{"formula": "HfTa2C", "sg": "Cmcm", "xc": "r2SCAN", "calculated band-gap energy [eV]": 0.00}
{"formula": "GaFeTa₂O₈", "sg": "No. 8", "xc": "r2SCAN", "cell volume per atom [Å^3/atom]": 12.7}
{"formula": "UCu2Si2", "sg": "P4/nmm", "xc": "PBEsol+SOC", "electronic density of states near the Fermi level (within about 0.2 eV) [states/eV per atom]": 1.464, "largest local spin magnetic moment μ_spin [Bohr magnetons]": 1.635, "largest absolute orbital contribution to an atom's magnetic moment [Bohr magnetons]": 2.327, "experimental value": "UCu2Si2 (I4/mmm): ordered moment = 2 μB (for U, neutron powder diffraction)"}
{"formula": "C2N2O6S2", "sg": "C2/c", "case": "at 3 GPa", "xc": "rVV10", "remark": "without LO-TO splitting", "highest optical phonon frequency at Γ [cm⁻¹]": 1638}
{"formula": "RbZn2I5", "sg": "C2", "xc": "PBEsol", "m_h* (harmonic average over directions) [m₀]": 0.933}
{"formula": "O", "sg": "C2/m", "case": "at 4.5 GPa", "xc": "HSE06+D3(BJ)", "calculated band-gap energy [eV]": 1.70}
{"formula": "MgVSe₂", "sg": "No. 12", "xc": "r2SCAN", "speed of sound (longitudinal, polycrystalline) [km s⁻¹]": 5.275, "transverse sound velocity v_t of the polycrystalline aggregate [km s⁻¹]": 3.096, "θ_D^el [K]": 378.8}
{"formula": "Pb₂ZnSSe₂", "sg": "No. 36", "xc": "r2SCAN", "m_h* (harmonic average over directions) [m₀]": 0.449}